DFT results

| Crystal | Symmetry | experiment | Method | Bulk elastic modulus [GPa] |
|---|---|---|---|---|
| ordered MgSe₀.₅Te₀.₅ | P4/mmm | - | SevenNet-0 (machine-learned potential) | 53 |
| platinum cobalt nickel silicide (PtCoNi₂Si₂) | P4mm | - | PBEsol | 229 |
| intermetallic Co₂Pd₂Ni₃ | Imm2 | - | EAM (force field) | 159 |
| magnesium lanthanum zinc silicide (MgLa₂Zn₄Si₃) | P4̄m2 | - | MACE-MPA-0 (machine-learned potential) | 73 |
| strontium titanium palladium arsenide (Sr₂TiPd₃As₄) | P4̄m2 | - | PET-OMat-S (machine-learned potential) | 79 |
| yttrium indium selenide (Y₄InSe₃) | I4/mmm | - | PET-MAD-S 1.6 (machine-learned potential) | 73 |
| cesium lithium cadmium oxide (CsLiCdO₂) | C2/m | - | HSE06 | 46 |
| Co3Pd | Pm-3m | - | EAM (force field) | 174 |
| intermetallic HfZrNb₂Sn₂ | Fmm2 | - | PET-OMat-S (machine-learned potential) | 123 |
| intermetallic Ca₂Mg₆Y | P6/mmm | - | PBEsol | 31 |
| zirconium cobalt silicide (Zr₃Co₄Si₄) | Immm | - | MACE-MPA-0 (machine-learned potential) | 191 |
| Ca₆SeTe₂S₃ | C2 | - | r2SCAN | 50 |
| intermetallic FeCoNi | Pnma | FeCoNi (alloy, Fm-3m): bulk modulus = 177 GPa (from single-crystal sound velocities) | MEAM (force field) | 196 |
| MgZnO2 | Pmmn | - | PBEsol | 173 |
| calcium palladium oxide (CaPdO₃) | P6₃22 | - | SevenNet-0 (machine-learned potential) | 92 |
| intermetallic CaNb₂Ir₂ | I4/mmm | - | PBEsol | 160 |
| BaPdAg2In4 | R-3m | - | PET-MAD-S 1.6 (machine-learned potential) | 53 |
| titanium niobium boride (Ti₂NbB₄) | Immm | - | PBEsol | 254 |
| Al₃As₂Sb | P6₃mc | - | MACE-MPA-0+D3(BJ) (machine-learned potential) | 78 |
| CaMg2CdTe4 | I4/mmm | - | PBEsol | 48 |
| K3Ag3Sb2 | R-3m | - | HSE06 | 20 |
| Cu₂HgSiTeS₃ | Cm | - | PET-OMAD-S (machine-learned potential) | 69 |
| CdHgMg₄S₄Se₂ | Pm | - | r2SCAN | 56 |
| intermetallic Ru₂In₃Pb | Fmmm | - | PBEsol | 108 |